Simulation summary

TiSe3 (titanium selenide) (space group Cmcm), -1.2% isotropic strain within the (010) plane by HSE06+D3(BJ) (remark: doubtful) -> calculated direct band gap 0.602 eV
LaAgSbF (space group P4/nmm) by HSE06 hybrid DFT -> calculated direct band gap 0.289 eV
Pb2Cd2BeSe5 (lead cadmium beryllium selenide) (space group Cm) by HSE06 hybrid DFT -> calculated direct band gap 2.101 eV
Zn2Ga2N2SO (space group Pm) by HSE06 hybrid DFT -> calculated direct band gap 1.514 eV, hole conductivity effective mass (directional harmonic mean) 0.490 m0
LuSiO (space group R-3m) by B3LYP -> calculated direct band gap 2.134 eV
CuCoSnSe4 (copper cobalt tin selenide) (space group Imma), +1% isotropic strain within the (001) plane by HSE06 hybrid DFT -> calculated direct band gap 0.788 eV, energy difference ΔE with respect to the unstrained lattice 1.465 meV atom⁻¹, direction-averaged in-plane stress σ_ip (positive for tension) 1.109 GPa
ordered CuIn0.5Ga0.5S2 (space group I-42m), at 4.5 GPa by HSEsol -> calculated direct band gap 1.595 eV
C2F3N (space group P2_1/c), at 1.5 GPa by B3LYP -> calculated direct band gap 8.863 eV
C3H5N3O8 (space group Cmc2_1), -1% isotropic strain within the (001) plane by HSE06+D3(BJ) -> calculated direct band gap 5.625 eV
Ca2CN2H2 (space group P-3m1) by HSE06 hybrid DFT -> calculated direct band gap 4.964 eV, hole conductivity effective mass (directional harmonic mean) 1.377 m0, Voigt–Reuss–Hill shear modulus 23.37 GPa, polycrystalline Young's modulus (Hill) 61.79 GPa, C11 93.83 GPa, C12 29.51 GPa
C6H14Fe2N4O4Se2 (space group P-1) by optB88-vdW+U -> calculated direct band gap 1.581 eV
Li2CAs2 (space group I4/mmm) by HSE06@PBE -> calculated direct band gap 1.159 eV
C18H10I2N2 (space group P2_1/c) by PBEsol+D3(BJ) -> calculated direct band gap 2.157 eV
LaH2Cl (space group R-3m) by r²SCAN+D3(BJ) -> calculated direct band gap 3.165 eV
C18H22Al2O4Se2 (space group P-1), at 2 GPa by TASK -> calculated direct band gap 4.325 eV
C3H2F6O4S2 (space group P2_1), at 1 GPa by sX-LDA -> calculated direct band gap 7.044 eV
ordered HfSnS0.5Se3.5 (space group P3m1) by HSE06 hybrid DFT -> calculated direct band gap 1.599 eV
InB3N2As2 (space group Pmm2) by HSEsol -> calculated direct band gap 0.496 eV
ZnTiF6 (zinc titanium fluoride) (space group Fm-3m) by HSE06 hybrid DFT -> calculated direct band gap 6.761 eV
MgSn2Cl6 (magnesium tin chloride) (space group C2/m) by GLLB-SC -> calculated direct band gap 5.160 eV
InGaB2As4 (space group Cm) by r²SCANh -> calculated direct band gap 0.926 eV, median ħω of optical transitions 4.840 eV
GeC (space group P6_3/mmc) by HSEsol -> calculated direct band gap 1.124 eV
N (space group P-1), ε_[010] = -0.75%, uniaxial by HSE06+D3(BJ) -> calculated direct band gap 9.219 eV, hole conductivity effective mass (directional harmonic mean) 4.803 m0; vs measured: N2 (Pa-3): optical gap 8.5 eV (film, 6 K, VUV absorption)
AgH4C2N3S2 (space group P21/c) by HSE06+D3(BJ) -> calculated direct band gap 3.723 eV